## potassium aluminium molybdate (space group P-3m1, no. 164), under 1.5 GPa pressure
WC results
mean atomic volume: 15.2 Å³/atom

## Hf2Zr2TiN5 (space group R-3m)
PET-OMat-S (machine-learned potential) results
mean atomic volume: 11.5 Å³/atom

## Nb2Cr2CN (space group P4mm, no. 99), -1.5% biaxial strain parallel to (001)
DFT (PBEsol) results
mean atomic volume: 10.9 Å³/atom

## beta-quartz silicon dioxide, +1.5% biaxial strain parallel to (0001)
DFT (PBEsol) results
mean atomic volume: 14.0 Å³/atom
measured: unstrained SiO2 (P6222): volume = 13.23 Å³/atom (diffraction)

## ordered Ta0.25Nb0.75P (space group C2/m, no. 12)
DFT (PBEsol) results
mean atomic volume: 15.9 Å³/atom

## 2H-CuInO2 (space group P63/mmc), +2% uniaxial strain along [0001]
PET-OMAD-S (machine-learned potential) results
mean atomic volume: 13.7 Å³/atom
measured: unstrained CuInO2 (R-3m): volume = 13.60 Å³/atom (diffraction)

## SnCd3Hf4O12 (space group Im-3, no. 204)
MACE-MPA-0 (machine-learned potential) results
mean atomic volume: 13.1 Å³/atom

## GeSiO4 (space group I-4)
PET-MAD-S 1.6 (machine-learned potential) results
mean atomic volume: 15.3 Å³/atom

## TaSi3C4 (space group P3m1, no. 156), -1.6% [0001] uniaxial strain
DFT (PBE) results
mean atomic volume: 11.4 Å³/atom

## LaBrCl2 (space group Pm, no. 6), -3% [100] uniaxial strain
DFT (PBEsol) results
mean atomic volume: 26.8 Å³/atom

## ordered Mg0.25Cd0.25Zn0.5O (space group C2, no. 5), C2-ordered
DFT-LDA results
mean atomic volume: 13.1 Å³/atom

## K2HgO2 (space group I4/mmm, no. 139), -3% biaxial strain parallel to (110)
CHGNet 0.3.0 (machine-learned potential) results
mean atomic volume: 21.9 Å³/atom
measured: unstrained K2HgO2 (I4/mmm): volume = 21.47 Å³/atom (diffraction)